- litharge (plumbous oxide), -1.5% equibiaxial strain in (001): MS2 calculated energy gap 1.1 eV [expt.: unstrained PbO (α-PbO litharge, tetragonal, P4/nmm): band gap = 1.92 eV]
- ordered Sc0.5In0.5N in P4/mmm, +1.2% [110] uniaxial strain: GW (G₀W₀@PBE) calculated energy gap 0.8 eV
- ordered Hf0.5Zr0.5O2 in R-3m: r²SCAN calculated energy gap 4.0 eV
- GaAlInScN4 in Imma, +0.8% equibiaxial strain in (010): LDA (VWN) calculated energy gap 1.8 eV
- AlInO3 in R32: HSE06@PBE calculated energy gap 4.2 eV
- Nowotny–Juza lithium zinc nitride: HSE calculated energy gap 2.2 eV [expt.: band gap = 1.91 eV (at an unstated temperature)]
- trilithium tantalate in Pmn2_1, +0.5% [001] uniaxial strain: GGA-PBEsol calculated energy gap 5.2 eV [expt.: unstrained Li3TaO4 (alloy, Fm-3m): band gap = 4.65 eV]
- AlBAs2 in P3m1: rev-vdW-DF2 calculated energy gap 0.0 eV